GFN1-xTB (tight binding) gives NbSSe in P3m1 a density of states within about 0.4 eV of the Fermi level of 1.042 states/eV per atom.
PBEsol predicts that the (001) surface of reidite (ZrSiO4) in I41/a (7.8 Å film) has a mean distance to the nearest neighbour of 1.734 Å, a distance between the film's outermost nuclei of 6.921 Å and a shortest distance between two atoms of 1.658 Å.
r2SCAN+rVV10 gives a substitutional hafnium impurity at the titanium site (HfTi) in ThTi₂O₆ in C2/c (1 of 8 replaced) a computed widest gap near the Fermi level of 3.682 eV and a computed gap between filled and empty levels of 3.682 eV.
As measured, Si3N4 (P63/m) has a volume of 10.40 Å³/atom (295 K, diffraction). PET-MAD-S 1.6 (machine-learned potential) gives beta-Si₃N₄ in P6₃/m a volume of 10.4 Å³/atom.
As measured, AlN (P63mc) has a band gap of 6.2 eV (2H, direct). HSE06@PBE gives wurtzite AlN in P63mc a computed band gap of 5.54 eV.
PBE gives Na₃LiC₂O₆ in Cm a density of 2.241 g/cm³, a mean distance to the nearest neighbour of 1.624 Å, a lattice constant a of 9.387 Å, a lattice constant b of 5.141 Å, a lattice constant c of 6.100 Å and a β of the conventional cell of 99.42 °.
Stillinger-Weber (force field) gives Cd4S2TeSe in I-42m a shear modulus (Hill average) of 31.54 GPa, a Young's modulus (Hill average) of 79.20 GPa, a highest zone-centre vibration of the computed cell of 364.5 cm⁻¹, an energy of mixing from Cd2SSe and Cd2STe in the P-4m2 structure of 3.841 meV/atom, a Poisson's ratio (Hill average) of 0.256 and a longitudinal speed of sound in a polycrystal of 4.216 km/s.
PET-OMat-S (machine-learned potential) predicts that Sb substituting for Se in PbSnSSe in Pmm2 (1 in 8) has a substitution energy of 1.55 eV.
PBEsol gives the FePd (112̄0) surface in R3̄m (4.0 Å thin film) a density of states within about 0.2 eV of the Fermi level of 0.995 states/eV per atom, a spin polarisation near the Fermi level of -66.37 % and a largest spin moment on one atom of 2.975 μB.
r2SCAN gives Ga₆InAlN₈ in P4̄2m a computed widest gap near the Fermi level of 2.095 eV and a computed gap between filled and empty levels of 2.095 eV.
PET-OMAD-S (machine-learned potential) gives Ti₂CSi in P2₁/m a formation energy of -0.80 eV/atom.
r2SCAN predicts that a neutral In-on-Sb antisite in InAlPSb in Pmm2 (32-atom cell) has a mean outward shift of the defect site's first shell of neighbours of -0.027 Å and a largest shift of a host atom of 0.411 Å.
r2SCAN gives a substitutional lead impurity at the bismuth site (PbBi) in Rh₂Bi in Fm3̄m (1 of 8 replaced) a density of states within about 0.4 eV of the Fermi level of 0.530 states/eV per atom.
r2SCAN predicts that Y substituting for Zr in Hf3ZrO8 in P-42m (1 in 4) has a net spin moment of the cell of 0.986 μB and a largest spin moment on one atom of 0.044 μB.
r2SCAN+D3(BJ) gives an atomically thin sheet of TiSn₃S₇Se in Cm (layer count 2) a cleavage energy of 0.31 J/m2.
rev-vdW-DF2 gives the (001) surface of FeB-type TiSi in Pnma (4.9 Å film) a work function of 4.55 eV.
PBE+D3(BJ) gives an atomically thin sheet of Mo₂S₃Se in Cm (layer count 2) (remark: doubtful) an electron affinity of 4.60 eV.
PW91 predicts that the (001) surface of WSBr in F-43m (10.1 Å film) has an ionization energy of 4.67 eV.
r2SCAN predicts that a substitutional lutetium impurity at the thorium site (LuTh) in C15 ThIr₂ (1 of 8 replaced) has a density of states within about 0.4 eV of the Fermi level of 0.787 states/eV per atom.
PBE predicts that the Pb₆S₅Se (100) surface in C2/m (6.3 Å thin film) (remark: doubtful: it includes the strain energy of another functional's geometry) has a surface energy of 0.58 J/m2.
r2SCAN gives a substitutional platinum impurity at the cobalt site (PtCo) in skutterudite CoP₃ (1 of 8 replaced) (remark: doubtful) a density of states within about 0.4 eV of the Fermi level of 0.165 states/eV per atom.
Experimentally, the (110) surface of GaP (F-43m) has a surface energy of 1.9 J/m² (zinc-blende, (110) face). r2SCAN predicts that the (110) surface of zinc-blende GaP in F-43m (9.7 Å film) (remark: doubtful: it includes the strain energy of another functional's geometry) has a surface energy of 0.91 J/m2.
PBEsol predicts that a substitutional arsenic impurity at the sulfur site (AsS) in Mg₃SSeTe in Imm2 (1 of 5 replaced) has a net spin moment of the cell of 0.999 μB and a largest spin moment on one atom of 0.300 μB.
r2SCAN predicts that Hg₃Mg₃Se₅S in P31m has a computed band gap of 0.77 eV.